First-principles data

HSE06+D3 gives epsilon-InSe a calculated smallest direct gap of 1.208 eV. When it is measured, the band gap is 1.31 eV (4 K, near-band-edge photoluminescence peak).
DFT-PBEsol gives In1 Sc3 Se6 Tl2 (#12) a lowest optical phonon at the zone centre (negative if imaginary) of 29.81 cm⁻¹.
DFT-r2SCAN predicts that Ba2 Nb2 O7 (#12) (-1.5% uniaxial strain along [010]) has a lowest optical phonon at the zone centre (negative if imaginary) of 57.11 cm⁻¹, a mean electronic relative permittivity of 3.112 and a long-wavelength refractive index (mean over directions) of 1.764.
DFT-HSE06 predicts that Cd2 Hg1 Mg2 Te5 (#160) (at 3 GPa) has a volume of 32.5 Å³/atom.
revTPSS gives CdAl2Te4 (P-42m) (remark: doubtful: it includes the strain energy of another functional's geometry) a formation energy of -0.40 eV/atom.
DFT-PBEsol gives NbFePt2 (P4/mmm) (on the lattice of NbZnPt2) a lowest optical phonon at the zone centre (negative if imaginary) of 74.49 cm⁻¹.
rVV10 gives HfZr3 (Pmm2) (remark: doubtful) a mean Fermi velocity of 2.874 10⁵ m/s.
DFT-HSE06 gives C3 Mo1 N1 Ti3 (#160) (remark: doubtful: it includes the strain energy of another functional's geometry) a formation energy of -0.99 eV/atom.
DFT-HSE06 gives Al3 As2 P1 (#156) (+0.8% biaxial strain in the (0001) plane) a calculated band gap of 2.12 eV.
MS-B86bl predicts that anatase-type ZrO2 (I41/amd) (-1.2% biaxial strain in the (110) plane) has an energy relative to the unstrained cell of 2.461 meV/atom and a mean in-plane stress, positive in tension of -2.097 GPa.
MACE-MPA-0 (machine-learned potential) gives Mn1 Pb1 Y1 (#194) a shear modulus (Hill average) of 37.19 GPa, a Young's modulus (Hill average) of 93.40 GPa, an elastic constant C11 of 137.6 GPa, an elastic constant C12 of 58.12 GPa, an elastic constant C13 of 36.54 GPa and an elastic constant C33 of 73.57 GPa.
DFT (LDA) predicts that Br6 Na1 Rb2 Rh1 (#164) has a hole mass (harmonic mean over directions) of 2.678 m_e.
MACE-MPA-0 (machine-learned potential) gives CaMn2Si2N (I4/mmm) (remark: not the ground state) a lowest optical phonon at the zone centre (negative if imaginary) of 132.3 cm⁻¹.
DFT-PBEsol gives Ca2 Pt1 Se1 (#123) a shear modulus (Hill average) of 28.24 GPa, a Young's modulus (Hill average) of 72.36 GPa, an elastic constant C11 of 90.63 GPa, an elastic constant C12 of 54.80 GPa and an elastic constant C13 of 20.56 GPa.
BEEF-vdW gives ReRh2 (Cmcm) (-1% biaxial strain in the (010) plane) a volume of 14.1 Å³/atom.
DFT-r2SCAN predicts that Co2 Rh1 Sn1 (#123) has a density of states within about 0.2 eV of the Fermi level of 0.459 states/eV per atom, a mean Fermi velocity of 3.795 10⁵ m/s, a spin polarisation near the Fermi level of -47.50 % and a largest spin moment on one atom of 1.812 μB.
DFT-HSE06 predicts that Au2HgPbTe4 (I-42m) has a density of states within about 0.2 eV of the Fermi level of 0.193 states/eV per atom.
BEEF-vdW gives Al1 Ni1 (#59) (remark: without LO-TO splitting) a highest zone-center phonon frequency of 374 cm-1.
DFT-HSE06 gives Co1 Nb1 Pd1 Si2 (#119) (remark: doubtful) a lowest optical phonon at the zone centre (negative if imaginary) of 101.3 cm⁻¹.
PET-OMat-S (machine-learned potential) predicts that Ni3 Si2 Zr1 (#191) has a lowest optical phonon at the zone centre (negative if imaginary) of 68.64 cm⁻¹.
PET-OMat-S (machine-learned potential) gives Ca1 Lu1 Zn4 (#216) a longitudinal speed of sound in a polycrystal of 3.778 km/s, a transverse speed of sound in a polycrystal of 2.075 km/s and an elastic Debye temperature of 257.2 K.
DFT-r2SCAN gives Al4 Cu1 Rh3 (#47) a volume of 13.2 Å³/atom.
DFT-PBEsol predicts that D03-ordered Fe3Al (remark: without LO-TO splitting) has a highest zone-center phonon frequency of 369 cm-1.
r2SCAN+D3(BJ)-ATM gives Ga6 N1 P5 (#25) a mean electron effective mass of 0.15 m_e.